DFT results

Crystal	Space group	System	Theory	Remark	Result	expt.
hcp Al	P63/mmc	started as hcp	EAM (force field)	-	VRH shear modulus G 31.61 GPa; VRH Young's modulus 84.09 GPa; elastic constant C$_{11}$ 131.0 GPa; elastic constant C$_{12}$ 62.28 GPa; elastic constant C$_{13}$ 53.96 GPa; elastic constant C$_{33}$ 139.9 GPa	Al (Fm-3m): shear modulus 26.1 GPa, Young's modulus 70 GPa (bulk)
Mo3ReS8	Imm2	+2% biaxial strain in the (010) plane	vdW-DF2	-	D(E) averaged from about 0.4 eV below to about 0.4 eV above E$_F$ 0.346 states/eV per atom	-
vanadium(IV) oxide (VO$_2$)	P4$_2$/mnm	at the lattice parameters of SnO$_2$	WC	-	D(E) averaged from about 0.2 eV below to about 0.2 eV above E$_F$ 1.067 states/eV per atom; spin polarization around the Fermi energy 100 %; highest spin moment of any atom 1.058 Bohr magnetons	-
Na5CoSO2	P4/mmm	-1% biaxial strain in the (001) plane	PBE+U	-	highest spin moment of any atom 1.925 Bohr magnetons	-
rhombohedral barium titanium oxide	-	under biaxial strain of +0.8% in the (0001) plane	rigid-ion Morse (force field)	doubtful	V/N 13.0 Å³ per atom	unstrained BaTiO3 (R3m): volume 12.84 Å³/atom (diffraction)
CoNi4Si10	I4/mmm	-1% uniaxial strain along [100]	LDA	-	D(E) averaged from about 0.4 eV below to about 0.4 eV above E$_F$ 0.239 states/eV per atom	-
cubic perovskite monostrontium ruthenate	-	-	LDA	-	formation energy from the elements -2.19 eV atom⁻¹	-
ordered In$_{0.5}$Ga$_{0.5}$As	P3m1	-	HSE06	-	calculated E$_{gap}$ 0.31 eV	In0.5Ga0.5As (alloy): band gap 0.8 eV (polycrystal, 100 K, direct, n = 5e16 to 2.5e18 cm-3, photoconductivity)